AlB2-type YB2 (space group P6/mmm) | optB86b-vdW | volume: 12 Å³ per atom [observed: volume = 11.98 Å³/atom (diffraction)]
vacancy-ordered double perovskite SnRb$_{2}$Br$_{6}$, geometry: r2SCAN-rVV10 | G0W0@r2SCAN | calculated band gap: 3.5 eV